Computed values

r2SCAN0 run on alpha-cristobalite GeO2 in P41212, neutral Ge vacancy, 24-atom cell finished: calculated width of the largest electronic gap close to E_F = 3.724 eV, calculated gap between the highest occupied and lowest unoccupied levels = 3.724 eV, net spin magnetic moment per cell = 4 Bohr magnetons, largest single-site spin moment (m_max) = 0.894 Bohr magnetons; vs measured: undoped GeO2 (rutile, P42/mnm): band gap = 4.68 eV
WC run on ordered CdSe₀.₂Te₀.₈ in I4̄m2 finished: calculated width of the largest electronic gap close to E_F = 0.530 eV, calculated gap between the highest occupied and lowest unoccupied levels = 0.530 eV; vs measured: CdSe0.2Te0.8 (alloy, F-43m): band gap = 1.43 eV (photoluminescence)
r2SCAN+D3(BJ) run on La₃Au₃Bi₄ in I4̄3d finished: calculated width of the largest electronic gap close to E_F = 0.602 eV, calculated gap between the highest occupied and lowest unoccupied levels = 0.602 eV
DSH run on Zn₃Sn₂O₇ in Cmc2₁, Cd atom occupying a Zn lattice site (Cd_Zn) (site 2 of 2), on 1 of 12 sublattice sites finished: calculated width of the largest electronic gap close to E_F = 3.979 eV, calculated gap between the highest occupied and lowest unoccupied levels = 3.979 eV
r2SCANh run on Y₂Sc₃InN₆ in Pm finished: calculated width of the largest electronic gap close to E_F = 1.457 eV, calculated gap between the highest occupied and lowest unoccupied levels = 1.457 eV
B3LYP run on CuHg₂InS₄ in Pmn2₁, Ni atom occupying a Cu lattice site (Ni_Cu), on 1 of 4 sublattice sites finished: calculated width of the largest electronic gap close to E_F = 0.594 eV, calculated gap between the highest occupied and lowest unoccupied levels = 0.594 eV, net spin magnetic moment per cell = 1 Bohr magnetons, largest single-site spin moment (m_max) = 0.914 Bohr magnetons
r²SCAN run on AgHg₂AlS₄ in I4̄2m, Sb atom occupying a Hg lattice site (Sb_Hg), on 1 of 8 sublattice sites finished: calculated width of the largest electronic gap close to E_F = 0.982 eV, calculated gap between the highest occupied and lowest unoccupied levels = 0.000 eV
r²SCAN run on HfZrS₂Se₂, atomically thin sheet finished: calculated width of the largest electronic gap close to E_F = 1.131 eV, calculated gap between the highest occupied and lowest unoccupied levels = 1.131 eV
HSE06 run on MgCd₅S₂Se₄ in R3 finished: calculated width of the largest electronic gap close to E_F = 2.020 eV, calculated gap between the highest occupied and lowest unoccupied levels = 2.020 eV
HSE06 run on Cs2AuAs in Cmcm, neutral Cs vacancy, 32-atom cell (remark: doubtful: the moment doesn't fit the electron count, so bands are partly filled on this k-mesh) finished: calculated width of the largest electronic gap close to E_F = 1.331 eV, calculated gap between the highest occupied and lowest unoccupied levels = 0.000 eV, net spin magnetic moment per cell = 0.676 Bohr magnetons, largest single-site spin moment (m_max) = 0.156 Bohr magnetons
HSEsol run on Ba₂SrCaS₄ in P2/m, Se atom occupying a S lattice site (Se_S) (next to 3 Ba, 2 Ca and 1 Sr), doped with 12.5% selenium finished: calculated width of the largest electronic gap close to E_F = 2.886 eV, calculated gap between the highest occupied and lowest unoccupied levels = 2.886 eV
HSE06 run on In₃Al₄As₄Sb₃ in P1, neutral Sb-on-In antisite defect (Sb_In) (next to 4 Sb), 42-atom host supercell finished: calculated width of the largest electronic gap close to E_F = 0.413 eV